Simulation summary

1. CsRbPb2Br6 (space group P4/mmm): HSE06@PBE calculated band gap 2.12 eV
2. cubic GeTe: PBEsol (remark: doubtful: the gap is so narrow that the bands may be crossed or inverted) calculated band gap 0.13 eV [measured: GeTe (amorphous): optical gap = 0.7 eV (298 K, Tauc extrapolation, optical absorption)]
3. CuBiS2 (space group I-42d): AM05 (remark: doubtful: the gap is so narrow that the bands may be crossed or inverted) calculated band gap 0.10 eV [measured: CuBiS2 (Pnma): band gap = 1.65 eV (approximate value)]
4. PbGe2SiO8 (space group #65), fixed SnGe2SiO8 cell: HSE06@PBE calculated band gap 3.05 eV
5. TiNbV2N4 (space group #156): LDA calculated band gap 0.00 eV
6. theta-Al2O3, +1.5% equibiaxial strain in (001), other strain components zero: LDA calculated band gap 4.13 eV [measured: unstrained Al2O3 (θ, C2/m): band gap = 7.4 eV]
7. LaCl3 (space group P63/m), on the lattice of LaBr3: r2SCAN calculated band gap 3.90 eV [measured: LaCl3 (hexagonal, P63/m): band gap = 7.0 eV (single crystal, Ce-doped)]
8. InSbSe3 (space group #160), (0001) biaxial strain, ε = -0.75%: HSEsol calculated band gap 0.79 eV [measured: unstrained InSbSe3 (Pnma): band gap = 0.92 eV (optical measurement)]
9. tetragonal CaTiO3 (space group #140), [110] axis strained uniaxially by -3%: HSE06 calculated band gap 3.71 eV [measured: unstrained CaTiO3 (Pnma): band gap = 3.4 eV (single crystal)]
10. Co3Cu2 (space group #156): r2SCAN calculated band gap 0.00 eV
11. GeO2 (space group #33): HSE06@PBE calculated band gap 5.30 eV [measured: GeO2 (rutile, P42/mnm): band gap = 4.68 eV (10 K, optical absorption)]
12. 3R-TaS2, R3m starting geometry (form 1): optB88-vdW calculated band gap 0.00 eV